{"compound": "tetragonal Sn3Ge2Si", "space_group": "I-4m2", "method": "HISS", "mean atomic volume [Å³/atom]": 27.6}
{"compound": "cubic SnLi3", "space_group": "Fm-3m", "system": "under 3 GPa", "method": "HSE06", "DOS within ~0.2 eV of E_F [states/eV per atom]": 0.263, "Fermi velocity averaged over the Fermi surface [10⁵ m/s]": 9.857}
{"compound": "BaSrZnSeO6", "space_group": "F-43m", "method": "mBEEF", "ΔE_f [eV per atom]": -1.97}
{"compound": "Rb2CrBr4", "space_group": "I4/mmm", "method": "PBEsol", "remark": "without LO-TO splitting", "top zone-centre optical mode [1/cm]": 221}
{"compound": "LaHfC", "space_group": "Pmmn", "method": "PBEsol", "mean atomic volume [Å³/atom]": 20.9}
{"compound": "trigonal Mo3TiC2P2", "space_group": "P3m1", "method": "HSE06", "mean atomic volume [Å³/atom]": 12.3}
{"compound": "monoclinic SnMgLi2Se4", "space_group": "P2/m", "method": "PET-OMAD-S+D3(BJ) (machine-learned potential)", "mean atomic volume [Å³/atom]": 19.3}
{"compound": "cubic PbZr3Sr4O12", "space_group": "Im-3m", "method": "r²SCAN+rVV10", "mean atomic volume [Å³/atom]": 14.3}
{"compound": "cubic AcSCl", "space_group": "F-43m", "method": "HSE12", "remark": "without LO-TO splitting", "top zone-centre optical mode [1/cm]": 222}
{"compound": "MnP-type palladium monosilicide", "system": "ε_[001] = -2.4%, uniaxial", "method": "PBEsol", "mean atomic volume [Å³/atom]": 14.5, "measured": "unstrained PdSi (Pnma): volume = 14.51 Å³/atom (diffraction)"}
{"compound": "tetragonal NiPt2Zr", "space_group": "P4/mmm", "method": "HSE06", "lowest zone-center optical phonon frequency (negative if imaginary) [1/cm]": 105.6}
{"compound": "orthorhombic Ag2CaGeS4", "space_group": "I222", "system": "uniaxial ε_[100] = +1.5%, ε_⊥ = 0", "method": "PBEsol", "remark": "without LO-TO splitting", "top zone-centre optical mode [1/cm]": 377}
{"compound": "monoclinic Nb2O5 (niobium pentoxide)", "space_group": "C2/m", "system": "uniaxial ε_[001] = +3%, ε_⊥ = 0", "method": "HSE12s", "calculated minimum vertical band gap [eV]": 4.388, "measured": "unstrained Nb2O5 (orthorhombic, Pbam): band gap = 3.5 eV"}
{"compound": "rhombohedral Al3In4NP6", "space_group": "R3m", "method": "HISS", "calculated minimum vertical band gap [eV]": 0.811, "harmonic average of the effective mass of holes over crystal directions [mₑ]": 0.309}
{"compound": "SbSe5", "space_group": "P2/m", "method": "r²SCAN", "ρ [g/cc]": 5.616, "nearest-neighbor distance averaged over all atoms [Å]": 2.597, "cell length a [Å]": 5.408, "b-axis length [Å]": 3.877, "lattice parameter c [Å]": 7.308, "conventional-cell β [deg]": 94.61}
{"compound": "tetragonal PtRu2Sc3", "space_group": "P4/mmm", "method": "r²SCAN", "room-temperature resistivity [μΩ·cm]": 6.6}
{"compound": "trigonal IrLiRb2I6", "space_group": "P-3m1", "system": "under 2 GPa", "method": "r²SCAN", "remark": "doubtful: two programs disagree under PBEsol; without LO-TO splitting", "top zone-centre optical mode [1/cm]": 273}
{"compound": "rhombohedral Ni3C (nickel carbide)", "space_group": "R-3c", "system": "biaxial ε_∥ = +2%, (10-10) plane", "method": "PBEsol", "DOS within ~0.2 eV of E_F [states/eV per atom]": 0.657, "strain energy [meV atom⁻¹]": 6.265, "⟨σ_∥⟩ (tension positive) [GPa]": 5.350}
{"compound": "ZnGe2O5", "space_group": "C2/c", "method": "PBEsol", "lowest zone-center optical phonon frequency (negative if imaginary) [1/cm]": 48.79, "mean clamped-ion dielectric constant": 3.977, "long-wavelength index of refraction (isotropic average)": 1.994}
{"compound": "rhombohedral Sc2Se3 (scandium(III) selenide)", "space_group": "R-3", "method": "LDA", "calculated minimum vertical band gap [eV]": 0.837, "measured": "Sc2Se3 (Fddd): band gap = 2.13 eV"}
{"compound": "Ag3PdNi", "space_group": "P2/m", "system": "at 16 GPa", "method": "EAM (force field)", "lowest zone-center optical phonon frequency (negative if imaginary) [1/cm]": 56.84}
{"compound": "rhombohedral InBPSb", "space_group": "R3m", "method": "r²SCAN+SOC", "DOS within ~0.2 eV of E_F [states/eV per atom]": 0.229}
{"compound": "Hf2VPt", "space_group": "Fm-3m", "method": "r²SCAN+D3(BJ)", "DOS within ~0.2 eV of E_F [states/eV per atom]": 0.906, "Fermi velocity averaged over the Fermi surface [10⁵ m/s]": 3.030, "spin polarization ratio near the Fermi energy [%]": -31.50, "max. atomic spin moment m_s [μ_B]": 1.739}
{"compound": "tetragonal FeMn2Ti3", "space_group": "P4/mmm", "method": "GAM", "remark": "doubtful", "calculated bandgap energy [eV]": 0.00}
{"compound": "hexagonal InLuS2", "space_group": "P63/mmc", "method": "PBEsol", "bulk modulus B_0 [GPa]": 50}
{"compound": "tetragonal Pb2CsF5", "space_group": "I4/mmm", "system": "ε_[100] = -1.6%, uniaxial", "method": "HSE06", "calculated minimum vertical band gap [eV]": 4.820}
{"compound": "rhombohedral YLiSe2", "space_group": "R3m", "method": "r²SCAN", "m_e* [mₑ]": 0.66}
{"compound": "rhombohedral NbTa6", "space_group": "R-3", "method": "MACE-MPA-0 (machine-learned potential)", "ΔE_f [eV per atom]": 0.00}
{"compound": "trigonal AlIn2P2As", "space_group": "P3m1", "system": "(0001)-plane biaxial strain: -4.5%, cell clamped out of plane", "method": "r²SCAN", "strain energy [meV atom⁻¹]": 60.46, "⟨σ_∥⟩ (tension positive) [GPa]": -9.531}
{"compound": "Y2SnMoO8", "space_group": "I-4", "method": "HSE06", "calculated bandgap energy [eV]": 4.16}
{"compound": "tetragonal HfSn3O8", "space_group": "P-4m2", "system": "under 2.5 GPa", "method": "PBEsol", "calculated minimum vertical band gap [eV]": 2.524}
{"compound": "monoclinic SnSe2 (tin diselenide)", "space_group": "P21", "method": "HSE06", "mean atomic volume [Å³/atom]": 34.6, "measured": "SnSe2 (P-3m1): volume = 25.64 Å³/atom (diffraction)"}